VO (space group Pmmn) was studied in r2SCAN+rVV10, where its volume equals 9.6 Å³ per atom. In experiments on VO (Fm-3m), the volume is 8.74 Å³/atom (diffraction).

NiTeO4 (space group P21/c) was studied in r2SCAN+U+rVV10, where its site magnetic moment (max.) equals 1.71 Bohr magnetons, its spontaneous magnetization equals 0.00 T and its FM stabilisation energy against the most favourable competing order equals -17 meV per magnetic atom.

orthorhombic Zr₃H₂ (space group Immm) was studied in r²SCAN, where its net spin moment equals 0.00 μ_B/atom.

rhombohedral Li₂HgSc₂Te₅ (space group R3m) was studied in HSE, where its calculated band gap equals 0.90 eV.

trigonal LiRuF₆ (space group P-31c) was studied in r²SCAN, where its enthalpy of formation equals -2.33 eV atom⁻¹.

Within r2SCAN+rVV10, Na6VI8 (space group Fm-3m) (remark: the magnetic order is undecided) is found to have a net spin moment of 0.00 μ_B/atom.

Within derived from G0W0 with the Wannier-Mott model (from r2SCAN), hexagonal LiSrP (space group P6₃/mmc) is found to have a calculated distance of the optical gap E_opt from 3.9 eV of 1.41 eV.

orthorhombic Cs₂Li₃Mn₃O₈ (space group F222) was studied in r2SCAN+U, where its volume equals 20.2 Å³ per atom.

monoclinic cadmium pyrosulfate (CdS₂O₇) (space group P2₁/c) was studied in r²SCAN, where its volume equals 16.6 Å³ per atom.

Within r²SCAN, Fe3Co (space group P4/mmm) is found to have an enthalpy of formation of -0.13 eV atom⁻¹.

Within r2SCAN+D4, trigonal ZrNb₂Te₆ (space group P-31m) is found to have a volume of 28.6 Å³ per atom.

rhombohedral Na₂TiTeO₆ (space group R3) was studied in HSE, where its volume equals 12.4 Å³ per atom.